Computed values

zinc-blende ZnS
functional: r2SCAN+D3
enthalpy of formation: -0.97 eV/atom
expt.: formation enthalpy -206 kJ/mol (zincblende, 298.15 K)

defect chalcopyrite mercury thiogallate
functional: optB88-vdW
enthalpy of formation: -0.58 eV/atom

Cs3Bi2Br9 (P-3m1)
functional: rVV10
enthalpy of formation: -1.27 eV/atom

antifluorite Be2B (Fm-3m)
functional: revPBE+D3
enthalpy of formation: 0.07 eV/atom
expt.: formation enthalpy -16.7 kcal/mol, or -0.241 eV/atom (298 K)

InSb (indium antimonide)
functional: HSE06
enthalpy of formation: -0.23 eV/atom
expt.: formation enthalpy -30.5 kJ/mol (cubic, 298 K)

Pb3Bi(PO4)3 (Cc)
functional: revTPSS
enthalpy of formation: -1.91 eV/atom

orthorhombic CrB (chromium monoboride) (Cmcm)
functional: MS2
enthalpy of formation: -0.36 eV/atom
expt.: formation enthalpy -78.9 kJ/mol (orthorhombic, 298 K)

L12 CrPt3 (Pm-3m)
functional: LDA
enthalpy of formation: -0.19 eV/atom

NbBr5 (P-1)
functional: optB88-vdW
enthalpy of formation: -0.91 eV/atom
expt.: NbBr5 (phase not stated): formation enthalpy -0.9677 eV/atom

monoclinic Rb₄Ge(P₂S₆)₂ (C2/c)
functional: PBEsol
enthalpy of formation: -0.69 eV/atom

CsCu2I3 (Cmcm)
functional: PBE0
enthalpy of formation: -0.84 eV/atom

tetragonal lanthanum dicarbide
functional: revPBE+D3
enthalpy of formation: -0.16 eV/atom
expt.: formation enthalpy -17 kcal/mol (298 K)

rock-salt thorium mononitride
functional: PET-MAD (a learned potential that was trained on r2SCAN), at its own relaxed structure and not DFT's
enthalpy of formation: -1.77 eV/atom
expt.: formation enthalpy -391.2 kJ/mol (298.15 K, National Bureau of Standards selected value)

pyrite-type NiSe2 (Pa-3)
functional: LAK
enthalpy of formation: -0.35 eV/atom
expt.: formation enthalpy -109 kJ/mol (give or take 0.044, at 298 K)

AlB2-type YB2 (P6/mmm)
functional: r2SCAN
enthalpy of formation: -0.64 eV/atom

cubic YRh₂ (Fd-3m)
functional: MS2
enthalpy of formation: -0.69 eV/atom
expt.: formation enthalpy -196 kJ/mol (by direct-synthesis calorimetry)